Computed values

compound, space group, system, experimental value, functional, remark, result
BiSeS, C2/m, -, -, PBE+D3(BJ), -, calculated smallest direct gap 0.916 eV
KSr2AsI2, P-6m2, on the lattice of RbSr2AsI2, -, PBEsol, -, lowest optical phonon at the zone centre (negative if imaginary) 40.15 cm⁻¹
ZrTiSi2, "Pmc21, #26", uniaxially strained by +0.5% along [001], -, PBEsol, -, lattice constant a 3.694 Å; lattice constant b 5.134 Å; lattice constant c 6.774 Å; density 5.049 g/cm³; mean distance to the nearest neighbour 2.529 Å; shortest distance from Si to its first shell of neighbours 2.419 Å
Be5ZnO6, "Cm, #8", -, -, LDA, -, formation energy -2.78 eV per atom
strontium peroxide, "I4/mmm, #139", -, -, PBEsol, -, lowest optical phonon at the zone centre (negative if imaginary) 40.76 cm⁻¹; mean electronic relative permittivity 3.375; long-wavelength refractive index (mean over directions) 1.837; birefringence (extraordinary less ordinary index) 0.073
Nb2O5, I4/mmm, -, Nb2O5 (amorphous): band gap = 3.4 eV, PBE, -, calculated band gap 0.91 eV
Hf3VO8, "Pmmm, #47", -, -, vdW-DF-cx, -, largest spin moment on one atom 1.065 μB
lanthanum tantalate, "P-4m2, #115", -, -, SevenNet-0 (machine-learned potential), -, lowest optical phonon at the zone centre (negative if imaginary) -157.1 cm⁻¹
MnFePd3Pt3, "P2/m, #10", -, -, PBEsol, -, volume 14.3 Å³ per atom
Zr2Ni, I4/mcm, -, volume = 18.47 Å³/atom (diffraction), PW91, -, volume 18.4 Å³ per atom
CaLaAlO4, "I4mm, #107", under biaxial strain of +2% in the (110) plane, -, MACE-MPA-0 (machine-learned potential), -, "energy relative to the unstrained cell 9.444 meV/atom; mean in-plane stress, positive in tension 5.920 GPa"
ZrRuSi2, P4/mmm, -, -, PET-OMat-S (machine-learned potential), -, elastic constant C44 60.87 GPa; Poisson's ratio (Hill average) 0.409
Lu2In3Al3, "Pmm2, #25", cell parameters taken from Lu2In3Ga3, -, WC, doubtful, density of states within about 0.2 eV of the Fermi level 0.382 states/eV per atom
GaAlSb2, P-4m2, -, -, HSE06@PBE, -, calculated smallest direct gap 1.114 eV
Sc5InN6, "P2/m, #10", -, -, HSE06, -, calculated band gap 1.56 eV
cubic BaFeO3, "Pm-3m, #221", under biaxial strain of -0.5% in the (001) plane, -, PBE, -, calculated band gap 0.00 eV